Formula	Space group	Method	Result	experiment
MnPSe3	C2/m	r²SCAN+rVV10	B0 29 GPa	MnPSe3 (R-3): bulk modulus 35 GPa (powder, high-pressure XRD equation of state)
hexagonal Hf3Ru3GeSi2	P-62m, hexagonal	r2SCAN	ε″ (interband, 0.5 eV) 21; ε″ (interband, 0.75 eV) 26; ε″ (interband, 1 eV) 28; ε″ (interband, 1.25 eV) 21; ε″ (interband, 1.5 eV) 18; ε″ (interband, 2 eV) 22	-
orthorhombic Nb3BP	Cmcm, orthorhombic	r2SCAN	elastic constant C11 366 GPa; elastic constant C12 151 GPa; elastic constant C13 131 GPa; elastic constant C22 255 GPa; elastic constant C23 170 GPa; elastic constant C33 395 GPa	-
rhombohedral Y8Ge3BiTe4	R-3m, rhombohedral	r²SCAN+rVV10	G 43.3 GPa; Young's modulus E 107 GPa; Poisson's ratio σ 0.23; crystallographic density Dx 6.08 g/cm³; bulk modulus (K) 65.7 GPa; universal anisotropy index A^U 0.67	-